{"formula": "tetragonal BaScPt2Zn", "sg": "I-4m2, #119", "xc": "SevenNet-0 (machine-learned potential)", "volume [Å³ per atom]": 22.7}
{"formula": "orthorhombic V3B4", "sg": "Immm, #71", "case": "+2% uniaxial strain parallel to [100]", "xc": "SOGGA11", "volume [Å³ per atom]": 9.1, "experimental value": "unstrained V3B4 (Immm): volume 8.62 Å³/atom (295 K, diffraction)"}
{"formula": "rhombohedral CdHg3ZnS5", "sg": "R3m, #160", "case": "pressurized to 1.5 GPa", "xc": "r2SCAN+D3(BJ)", "volume [Å³ per atom]": 23.6}
{"formula": "rhombohedral In4NAs2Bi", "sg": "R3m, #160", "xc": "DFT (PBEsol)", "lowest optical phonon at the zone centre (negative if imaginary) [cm⁻¹]": 20.49}
{"formula": "tetragonal Rb3KSe2", "sg": "P-4m2, #115", "xc": "r2SCAN meta-GGA", "formation energy [eV per atom]": -1.27}
{"formula": "Hg4At3Br5", "sg": "Cm", "xc": "optB88-vdW", "hole mass (harmonic mean over directions) [m_e]": 0.739}
{"formula": "RaAlInBr6", "sg": "R3", "xc": "HSE06+D3(BJ)", "highest zone-centre vibration of the computed cell [cm⁻¹]": 383.4, "energy of mixing from RaIn2Br6 and RaAl2Br6 in the R3 structure [meV/atom]": -8.927}
{"formula": "hexagonal Sc3CuRh2Ga3", "sg": "P-62m, #189", "xc": "DFT (PBEsol)", "resistivity at 300 K [μΩ cm]": 37.2}
{"formula": "rhombohedral GaAl3BP5", "sg": "R3m, #160", "case": "+2% (0001) biaxial strain, out-of-plane dimension fixed", "xc": "r2SCAN meta-GGA", "mean distance to the nearest neighbour [Å]": 2.273, "shortest distance from P to its first shell of neighbours [Å]": 1.962, "longest distance from P to its first shell of neighbours [Å]": 2.386}
{"formula": "monoclinic MgGeP2O8", "sg": "C2/m, #12", "xc": "r2SCAN+D3(BJ)-ATM", "remark": "without LO-TO splitting", "highest zone-center phonon frequency [cm⁻¹]": 1255}
{"formula": "tetragonal Ag2ZnSnTe4", "sg": "I-4, #82", "xc": "DFT (PBEsol)", "calculated band gap [eV]": 0.00}
{"formula": "rhombohedral MgZnS2", "sg": "R3m, #160", "case": "-1.5% equibiaxial strain in (0001)", "xc": "TM", "calculated smallest direct gap [eV]": 2.707}
{"formula": "ZrCuIn", "sg": "P63/mmc", "xc": "DFT (PBEsol)", "remark": "doubtful", "resistivity at 300 K [μΩ cm]": 32.7}
{"formula": "LiNbO3-type zinc metatitanate", "sg": "R3c, #161", "case": "+1.6% strain along the [1-100] axis, no transverse cell relaxation", "xc": "HSE06 hybrid DFT", "calculated band gap [eV]": 4.53, "experimental value": "unstrained ZnTiO3 (R-3): band gap 3.06 eV"}
{"formula": "tetragonal RuNi2Ge3", "sg": "P4/mmm, #123", "xc": "DFT (PBEsol)", "density of states within about 0.4 eV of the Fermi level [states/eV per atom]": 0.425, "highest zone-centre vibration of the computed cell [cm⁻¹]": 241.5}
{"formula": "IrIn2", "sg": "P4/mmm", "xc": "SevenNet-l3i5 (machine-learned potential)", "remark": "doubtful: it relaxed to a cell whose proportions differ from the given one's by over 8%", "elastic constant C44 [GPa]": 15.62, "Poisson's ratio (Hill average)": 0.375, "longitudinal speed of sound in a polycrystal [km/s]": 3.272, "transverse speed of sound in a polycrystal [km/s]": 1.465, "elastic Debye temperature [K]": 176.5}
{"formula": "tetragonal SrSnC", "sg": "P4/nmm, #129", "xc": "r2SCAN meta-GGA", "volume [Å³ per atom]": 23.2}
{"formula": "rhombohedral Mg2CdZn2O5", "sg": "R3m, #160", "xc": "DFT (PBEsol)", "volume [Å³ per atom]": 12.6}
{"formula": "tetragonal DyMn2GeSi", "sg": "I4mm, #107", "xc": "DFT (PBEsol)", "net magnetic moment [μB per atom]": 1.68}
{"formula": "orthorhombic Ag3PtCu2Al2", "sg": "Fmmm, #69", "xc": "r2SCAN meta-GGA", "formation energy [eV per atom]": -0.18}
{"formula": "tetragonal Sr2CuInO3Te", "sg": "P4/nmm, #129", "xc": "HISS+SOC", "remark": "without LO-TO splitting", "highest zone-center phonon frequency [cm⁻¹]": 651}
{"formula": "cubic BaSrZnMoO6", "sg": "F-43m, #216", "xc": "DFT (PBEsol)", "volume [Å³ per atom]": 12.7}
{"formula": "SnPSe", "sg": "Immm", "xc": "r2SCAN+SOC", "formation energy [eV per atom]": 0.02}
{"formula": "ScAl4P3Se3", "sg": "Pmm2", "xc": "MACE-MPA-0 (machine-learned potential)", "formation energy [eV per atom]": -0.76}